First-principles data

ordered Al₁.₂₅In₀.₇₅O₃ in No. 1
functional: MACE-MPA-0+D3(BJ) (machine-learned potential)
atomic volume: 10 Å3/atom

ordered HfSi₀.₅Ge₀.₅O₄ in No. 71
functional: MACE-MPA-0 (machine-learned potential)
atomic volume: 11 Å3/atom

elemental selenium in No. 5
functional: PET-OMAD-S+D3(BJ) (machine-learned potential)
atomic volume: 22 Å3/atom
expt.: Se (P21/c): volume = 28.47 Å³/atom (173 K, diffraction)

rutile VO2 in P42/mnm
functional: LDA
atomic volume: 9 Å3/atom
expt.: volume = 9.77 Å³/atom (diffraction)

NiZnInBi in No. 156
functional: PBEsol
atomic volume: 20 Å3/atom

ordered Bi₂Se₀.₅S₂.₅ in No. 6
functional: r2SCAN+D4
atomic volume: 27 Å3/atom

titanium(IV) oxide in No. 62
functional: Buckingham (force field)
remark: doubtful: it relaxed to a cell whose proportions differ from the given one's by over 8%
atomic volume: 17 Å3/atom
expt.: TiO2 (P42/mnm): volume = 10.41 Å³/atom (diffraction)

vanadium diantimonide in No. 140
functional: PET-OMat-S (machine-learned potential)
atomic volume: 20 Å3/atom
expt.: volume = 20.18 Å³/atom (293 K, diffraction)

InAl₂Ga₃N₆ in No. 6
functional: PBE
atomic volume: 12 Å3/atom

MnNiCl₂Br₂ in No. 12
functional: rVV10
atomic volume: 24 Å3/atom

Si₂CGe in No. 31
functional: PBEsol
atomic volume: 15 Å3/atom

Sb2SeSI2 in Pmn21
functional: SevenNet-0+D3(BJ) (machine-learned potential)
atomic volume: 32 Å3/atom

ZnCd3Te4 in P-43m
functional: PET-OMat-S (machine-learned potential)
atomic volume: 35 Å3/atom

CsPbBr₂Cl in No. 123
functional: PET-OMAD-S+D3(BJ) (machine-learned potential)
atomic volume: 37 Å3/atom

hexagonal molybdenum monophosphide
functional: PBEsol
atomic volume: 14 Å3/atom
expt.: volume = 14.35 Å³/atom (diffraction)

PdAuPb8 in C222
functional: EAM (force field)
atomic volume: 29 Å3/atom

SnPb₃O₄ in No. 107
functional: rev-vdW-DF2
atomic volume: 20 Å3/atom

ZrTiRe4 in P63mc
functional: PBEsol
atomic volume: 17 Å3/atom

lutetium orthotantalate in No. 13
functional: MACE-MPA-0 (machine-learned potential)
atomic volume: 13 Å3/atom
expt.: volume = 11.92 Å³/atom (diffraction)

MgGeCS in No. 25
functional: PET-MAD-S 1.6 (machine-learned potential)
atomic volume: 17 Å3/atom

cesium aluminum bromide in No. 62
functional: PET-OMAD-S+D3(BJ) (machine-learned potential)
atomic volume: 34 Å3/atom
expt.: volume = 38.05 Å³/atom (293 K, diffraction)

Si2SnGe in P31m
functional: PBEsol
atomic volume: 24 Å3/atom

ordered Mg₀.₇₅Zn₀.₂₅O in No. 65
functional: PBEsol
atomic volume: 9 Å3/atom

K₂Na₅AgSe₄ in No. 8
functional: SevenNet-0 (machine-learned potential)
atomic volume: 27 Å3/atom